Computed values

crystal & space group & system & method & remark & ΔE_f [eV per atom] & measured \\
\hline
NbNi₉Zn₂ & P4/mmm, No. 123 & - & PBEsol & - & -0.22 & - \\
LaCoAs & P6₃/mmc, No. 194 & - & PBE & - & -0.86 & - \\
ScB₄N₅ & R3m, No. 160 & - & PBEsol & - & -1.00 & - \\
Ag₃Cu₃AlSn & Pm, No. 6 & - & r²SCAN & - & 0.03 & - \\
K2AgF4 & C2/m & - & r²SCAN & doubtful: it includes the strain energy of another functional's geometry & -2.23 & - \\
La₂FeP₂Se & P-6m2, No. 187 & - & PBEsol & - & -0.69 & - \\
PdSb & P6₃/mmc, No. 194 & initially wurtzite & PBE & - & -0.17 & - \\
CdTiO3 & R3c & - & SevenNet-0+D3(BJ) (machine-learned potential) & - & -2.32 & CdTiO3 (R-3): formation enthalpy -1231 kJ/mol, or -2.551 eV/atom (298 K, Barin's thermochemical tables) \\
HgGeSb₂Te₅ & P3m1, No. 156 & - & SevenNet-0 (machine-learned potential) & doubtful: it includes the strain energy of another functional's geometry & -0.12 & - \\
rock-salt PbTe & - & - & r²SCAN & - & -0.52 & formation enthalpy -70.2 kJ/mol, or -0.364 eV/atom (NaCl type (B1), 298 K) \\
AlScGa₆N₈ & C2/m, No. 12 & - & PBEsol & - & -0.52 & - \\
InVP₂I₂ & Pm, No. 6 & - & LDA & doubtful: it includes the strain energy of another functional's geometry & -0.24 & - \\